crystal & space group & system & expt. & functional & cell volume per atom [Å³/atom] \\
\hline
lanarkite (Pb$_2$O(SO$_4$)) & - & - & volume = 15.39 Å³/atom (diffraction) & PBE & 16.6 \\
NbAlB & Cmcm & - & - & r2SCAN & 12.6 \\
Sc$_5$Rh$_2$In$_4$ & Pbam, No. 55 & - & - & r2SCAN & 20.5 \\
Pb$_2$CdF$_6$ & P-62m, No. 189 & - & - & r2SCAN & 14.0 \\
InBr$_3$ & P2$_1$/c, No. 14 & - & InBr3 (C2/m): volume = 30.33 Å³/atom (diffraction) & r2SCAN+rVV10 & 33.5 \\
LaIrPbH$_2$ & P6$_3$/mmc, No. 194 & - & - & r2SCAN & 16.4 \\
MgS2O7 & Cmcm & - & - & r2SCAN & 13.4 \\
Ba8LaCo & P-3m1 & - & - & r2SCAN & 56.5 \\
BaOsIr$_5$P$_2$ & P4/mmm, No. 123 & - & - & PBE & 17.5 \\
Mg$_2$NbO$_3$(BO$_3$) & R3, No. 146 & - & - & r2SCANh & 10.1 \\
Y$_2$Rh$_3$PtSi$_4$ & Ibam, No. 72 & - & - & r2SCAN & 16.4 \\
L21 Ru$_2$CrSi & - & - & - & PBE & 12.9 \\
Rb$_2$CuMnCl$_6$ & C2, No. 5 & - & - & r2SCAN+U+rVV10 & 24.8 \\
NaMnCrF$_6$ & P-42$_1$m, No. 113 & - & NaMnCrF6 (P321): volume = 12.98 Å³/atom (diffraction) & r2SCAN+U & 12.6 \\
KIr$_2$B$_2$ & I4/mmm, No. 139 & - & - & r2SCAN & 18.2 \\
GdMoC2 & Pnma & - & - & r2SCAN & 13.3 \\
CaNi$_2$Zn$_3$ & P6/mmm, No. 191 & spin polarisation off & - & r2SCAN & 15.4 \\
NaB$_2$F$_7$ & C2, No. 5 & - & - & r2SCAN & 13.7 \\
DyRhIn & P-62m, No. 189 & - & volume = 20.84 Å³/atom (diffraction) & PBE & 21.4 \\
Tl2TeI2Cl4 & I4/m & - & - & r2SCAN & 33.8 \\
BiCu$_2$I$_5$ & Cm, No. 8 & - & - & r2SCAN+rVV10 & 34.5 \\
BaRu2Sb2 & I4/mmm & - & - & PBE & 24.8 \\
TaNiGa & Cmcm & no spin & - & r2SCAN+rVV10 & 13.6 \\
Lu2H2TeSe & Pmc21 & - & - & r2SCAN & 17.1 \\
Pb$_2$MgF$_6$ & Fmm2, No. 42 & - & - & r2SCAN & 13.6 \\
HfSeS & P3m1, No. 156 & - & - & PBE & 27.8 \\
RbCdIn$_2$P$_3$ & Ama2, No. 40 & - & - & r2SCAN & 28.0 \\
TlFe(SeO$_4$)$_2$ & P321, No. 150 & - & - & r2SCAN+U & 15.8 \\
CsNiMnF$_6$ & Imma, No. 74 & - & - & r2SCAN & 15.3 \\
Ni$_3$RhGa$_4$ & R3, No. 146 & - & - & r2SCAN & 12.8 \\
NiPdGe & P4/nmm, No. 129 & - & - & PBE & 13.9 \\
NaFeCl$_4$ & Cmc2$_1$, No. 36 & - & NaFeCl4 (P212121): volume = 26.45 Å³/atom (diffraction) & r2SCAN+U+rVV10 & 23.6 \\